crystal & space group & system & functional & remark & ε(0) & observed \\
\hline
K3F2Br & Immm & +4.5% uniaxial strain along [100] & SG4 & - & 7.1 & - \\
HfSnTe4 & I-4 & - & r2SCAN & doubtful & 12.8 & - \\
BeZn$_3$STe$_3$ & R3m, no. 160 & - & r2SCAN+D3(BJ)-ATM & - & 9.8 & - \\
CsZnAs & C2/m, no. 12 & - & r2SCAN+D3(BJ) & - & 10.4 & - \\
Na$_2$ZnSnS$_4$ & I-42m, no. 121 & - & PBEsol & - & 7.5 & - \\
Li2LaBiTe4 & P2/m & - & PBEsol & - & 49.9 & - \\
SrCu$_2$SiS$_3$Se & P1, no. 1 & - & r2SCAN & - & 10.6 & - \\
hafnium(IV) nitride & C2/m, no. 12 & - & r2SCAN & - & 42.9 & Hf3N4 (amorphous): static permittivity 30 (film, grown by atomic layer deposition) \\
K2YBiSe3S & Pm & - & r2SCAN & - & 19.0 & - \\
magnesium orthosilicate & P-3m1, no. 164 & ε = +3.6% along [11-20], all other strain components zero & PBEsol & - & 9.7 & unstrained Mg2SiO4 (forsterite, Pnma): static permittivity 6.4 (293 K) \\
CsRbP$_2$F$_8$ & C2, no. 5 & - & r2SCAN & - & 5.9 & - \\
RbKCa$_2$Sb$_2$ & P4mm, no. 99 & - & PBEsol & - & 12.5 & - \\
KLiMgTe$_2$ & Cm, no. 8 & - & PBEsol & - & 8.1 & - \\
ordered Mg$_{0.75}$Hg$_{0.25}$S & P-43m, no. 215 & - & PBEsol & - & 8.9 & - \\
Mg$_5$ZnSe$_6$ & Cm, no. 8 & - & r2SCAN & - & 7.2 & - \\
copper aluminum sulfide & R-3m, no. 166 & - & r2SCAN & - & 9.3 & CuAlS2 (I-42d): static permittivity 7.78 (average over crystal directions) \\
LaGaF$_6$ & R-3, no. 148 & in the unit cell of LaRhF$_6$ & PBEsol & - & 7.1 & - \\
Rb$_2$GaH$_5$ & I4mm, no. 107 & - & PBEsol & - & 6.3 & - \\
c-boron arsenide & - & - & AM05 & - & 9.9 & - \\
PbMg$_4$SeTe$_4$ & I4/mmm, no. 139 & at 4 GPa & r2SCAN & doubtful & 25.7 & - \\
Ga$_2$SeTe$_2$ & Cc, no. 9 & under biaxial strain of -1.5% in the (010) plane, other dimensions fixed & r2SCAN & - & 11.5 & - \\
Sr$_2$ZrTiO$_6$ & C2/m, no. 12 & +0.8% (001) biaxial strain & r2SCAN & - & 90.2 & - \\
BeZn$_3$O$_4$ & I-42m, no. 121 & - & r2SCAN & - & 8.7 & - \\
RbHg$_2$InSe$_4$ & I222, no. 23 & - & PBEsol & - & 10.1 & - \\
Na$_2$KPO$_4$ & I-42m, no. 121 & - & PBEsol & - & 7.2 & - \\
thallium hexafluoroantimonate & C2/m, no. 12 & - & PBEsol & - & 7.7 & - \\
CsLiZnTe$_2$ & I-4m2, no. 119 & - & PBEsol & - & 10.9 & - \\
LiSb$_3$O$_4$Br$_2$ & Amm2, no. 38 & in the unit cell of LiSb$_3$O$_4$Cl$_2$ & PBEsol & - & 30.6 & - \\
K2SrTa2O7 & I4/mmm & - & r2SCAN & doubtful: two programs disagree under PBEsol & 42.1 & - \\
Sr$_3$TaN$_3$ & Cmcm, no. 63 & in the unit cell of Ca$_3$TaN$_3$ & PBEsol & doubtful & 15.1 & - \\
Cs$_2$AgRhF$_6$ & Fm-3m, no. 225 & - & PBEsol & doubtful & 7.7 & - \\
Al$_5$NP$_3$As & Imm2, no. 44 & - & PBEsol & doubtful & 12.4 & - \\